First-principles data

Within r2SCAN meta-GGA, Ca3PtN in Pnma is found to have a formation energy per atom of -0.9 eV per atom.
Heusler Co2FeGe in Fm-3m was studied in r2SCAN meta-GGA, where its formation energy per atom equals -0.2 eV per atom. Measurements on it find a formation enthalpy of -46 kJ/mol (give or take 0.022, at 298 K, by direct synthesis calorimetry).
SnTe2 in I4/mcm was studied in r²SCAN+rVV10, where its formation energy per atom equals -0.1 eV per atom.
Ga7VMo8O32 in Fmm2 was studied in r²SCAN+U, where its formation energy per atom equals -2.1 eV per atom.